Computed values

MACE-MPA-0+D3(BJ) (machine-learned potential) predicts that tetragonal ordered Sn₀.₅Si₀.₅O₂ (I4₁md) has an average volume per atom of 10.1 Å³ per atom. SevenNet-l3i5 (machine-learned potential) predicts that MgZnO2 (R3m) has an average volume per atom of 12.3 Å³ per atom. MACE-MPA-0 (machine-learned potential) predicts that monoclinic ordered Y₃Ta₀.₅Nb₀.₅O₇ (C2/m) has an average volume per atom of 13.6 Å³ per atom. PET-OMAD-S+D3(BJ) (machine-learned potential) gives SnPtS2Se2 (P2/m) an average volume per atom of 20.0 Å³ per atom. GGA-PBE predicts that orthorhombic ordered InP₀.₂₅As₀.₇₅ (Pmm2) has an average volume per atom of 28.8 Å³ per atom. GGA-PBEsol predicts that trigonal Zn₆Sr₃Sb₅As (P31m) has an average volume per atom of 25.7 Å³ per atom. PBE+D3(BJ) predicts that monoclinic As₂SSeBr₂ (P2₁/m) has an average volume per atom of 24.5 Å³ per atom. PET-OMAD-S (machine-learned potential) predicts that RuAl2 (I4/mmm) has an average volume per atom of 13.7 Å³ per atom. PET-OMat-S (machine-learned potential) gives trigonal AlIn₂As₃ (P3m1) an average volume per atom of 27.5 Å³ per atom. GGA-PBE predicts that Ga2Te2S (Cc) has an average volume per atom of 30.4 Å³ per atom. PBE+D3(BJ) gives rhombohedral Sb₂Te₃ (antimony telluride) (R-3m) an average volume per atom of 31.2 Å³ per atom. In the lab, Sb2Te3 (R-3m) shows a volume of 31.97 Å³/atom (302 K, diffraction). PET-MAD-S 1.6 (machine-learned potential) gives ZrTaN2 (C2/m) an average volume per atom of 11.3 Å³ per atom. DFT-LDA gives orthorhombic zinc germanium nitride an average volume per atom of 11.0 Å³ per atom. In the lab, it shows a volume of 11.40 Å³/atom (diffraction). GGA-PBEsol predicts that tetragonal ordered AlAs₀.₈Sb₀.₂ (I-4m2) has an average volume per atom of 24.1 Å³ per atom. GGA-PBEsol gives trigonal ordered In₀.₅Ga₀.₅P (P3m1) an average volume per atom of 22.6 Å³ per atom. SevenNet-l3i5 (machine-learned potential) predicts that rhombohedral TiHfBiLiO₆ (R3) has an average volume per atom of 12.5 Å³ per atom. GGA-PBE gives In2AlGaN4 (Pm) an average volume per atom of 13.5 Å³ per atom. DFT-LDA predicts that CuAu-ordered InGaSb2 (P-4m2) has an average volume per atom of 30.3 Å³ per atom. GGA-PBEsol gives monoclinic ScYF₆ (C2) an average volume per atom of 18.4 Å³ per atom. r2SCAN meta-GGA gives cubic HgCsBr₃ (Pm-3m) an average volume per atom of 35.3 Å³ per atom. In the lab, it shows a volume of 38.42 Å³/atom (diffraction). GGA-PBE predicts that tetragonal VTiO₄ (I-4m2) has an average volume per atom of 11.4 Å³ per atom. rigid-ion Morse (force field) predicts that orthorhombic ordered Sn₀.₇₅Ge₀.₂₅O₂ (Cmmm) has an average volume per atom of 11.3 Å³ per atom. PET-OMat-S (machine-learned potential) gives corundum-type V2O3 (R-3c) (remark: doubtful: it relaxed to a cell whose proportions differ from the given one's by over 8%) an average volume per atom of 10.7 Å³ per atom. Experiment gives V2O3 (R-3c) a volume of 9.86 Å³/atom (diffraction). LAK gives defect chalcopyrite cadmium aluminum selenide an average volume per atom of 27.1 Å³ per atom. As measured, CdAl2Se4 (I-4) has a volume of 25.20 Å³/atom (diffraction). SevenNet-l3i5 (machine-learned potential) gives CoNiB2 (P21/m) an average volume per atom of 8.0 Å³ per atom. PET-OMAD-S+D3(BJ) (machine-learned potential) predicts that monoclinic ordered Al₀.₅In₀.₂₅Ga₀.₂₅Te₀.₂₅Se₀.₇₅ (Cm) has an average volume per atom of 25.5 Å³ per atom. GGA-PBEsol predicts that orthorhombic GaInNAs (Pmc2₁) has an average volume per atom of 18.5 Å³ per atom. GGA-PBEsol predicts that In2GaAl2As5 (Cm) has an average volume per atom of 24.8 Å³ per atom. MACE-MPA-0 (machine-learned potential) gives orthorhombic tantalum(V) nitride an average volume per atom of 12.9 Å³ per atom. Measurements on Ta3N5 (Cmcm) find a volume of 12.73 Å³/atom (diffraction). optB88-vdW gives NbW3SeS3Te4 (Pm) an average volume per atom of 23.6 Å³ per atom. r2SCAN meta-GGA predicts that rhombohedral Sc₂CO (R-3m) has an average volume per atom of 12.1 Å³ per atom. MACE-MPA-0 (machine-learned potential) predicts that ZrN (P63/mmc) has an average volume per atom of 12.3 Å³ per atom. Measurements on ZrN (Fm-3m) find a volume of 11.99 Å³/atom (diffraction).